We ran DFT-r2SCAN on orthorhombic Cu2HgPbSe2Te2 (Fmm2, #42) and found that its frequency of the lowest Γ-point optical mode (negative values denote imaginary frequencies) is 35.44 cm-1.
We ran DFT-r2SCAN on monoclinic Cu2CdSiSSe3 (Cm, #8) (under uniaxial strain of -1.6% in the [100] direction) and found that its frequency of the lowest Γ-point optical mode (negative values denote imaginary frequencies) is 49.27 cm-1.
We ran DFT-r2SCAN on RbKMgH4 (I4mm) (at 20 GPa) and found that its frequency of the lowest Γ-point optical mode (negative values denote imaginary frequencies) is 118.4 cm-1, its mean high-frequency relative permittivity is 3.397, its n_avg (long-wavelength limit, mean over directions) is 1.843 and its ne − no is -0.013.
We ran DFT-HSE06 on hexagonal Rb4Na2AsP (P-6m2, #187) (lattice parameters set to K4Na2AsP values) and found that its frequency of the lowest Γ-point optical mode (negative values denote imaginary frequencies) is 53.12 cm-1.
We ran GFN1-xTB (tight binding) on orthorhombic MoTi3N4 (Pmmm, #47) and found that its frequency of the lowest Γ-point optical mode (negative values denote imaginary frequencies) is -70.47 cm-1.
We ran rVV10 on rhombohedral ScIn3Se6 (R3m, #160) and found that its frequency of the lowest Γ-point optical mode (negative values denote imaginary frequencies) is -72.63 cm-1.
We ran DFT-PBEsol on cubic BaY2O4 (barium yttrium oxide) (Fd-3m, #227) (+2.25% (110) biaxial strain) and found that its frequency of the lowest Γ-point optical mode (negative values denote imaginary frequencies) is 101.1 cm-1, its mean phonon thermal conductivity κph at a temperature of 300 K is 6.888 W/m·K and its Tr(κL)/3 at room temperature with zero isotopic mass variance is 6.900 W/m·K. Measurements on unstrained BaY2O4 (Pnma) find a thermal conductivity of 3.9 W/(m K) (polycrystal, 88% dense, 298 K, laser flash with Neumann-Kopp heat capacity).
We ran DFT-r2SCAN on monoclinic Ge5SSe2Te2 (Cm, #8) and found that its frequency of the lowest Γ-point optical mode (negative values denote imaginary frequencies) is 42.28 cm-1.
We ran DFT-HSE06 on V4NbGe4 (I4/m) and found that its frequency of the lowest Γ-point optical mode (negative values denote imaginary frequencies) is -118.7 cm-1.
We ran DFT-r2SCAN on MgGeO3 (R32) (on the lattice of MgSiO3) and found that its frequency of the lowest Γ-point optical mode (negative values denote imaginary frequencies) is 256.1 cm-1.
When rhombohedral Y2In2AlN5 (R-3m, #166) is calculated with DFT-PBEsol, the frequency of the lowest Γ-point optical mode (negative values denote imaginary frequencies) is 76.56 cm-1, the mean high-frequency relative permittivity is 8.927 and the n_avg (long-wavelength limit, mean over directions) is 2.988.
We ran DFT-PBEsol on InGaAl2Sb4 (P-4m2) (at 3 GPa) and found that its frequency of the lowest Γ-point optical mode (negative values denote imaginary frequencies) is 32.07 cm-1, its mean phonon thermal conductivity κph at a temperature of 300 K is 10.72 W/m·K, its κph(300 K) perpendicular to the c axis is 11.87 W/m·K, its phonon thermal conductivity along the c-axis at room temperature is 8.410 W/m·K and its Tr(κL)/3 at room temperature with zero isotopic mass variance is 10.81 W/m·K.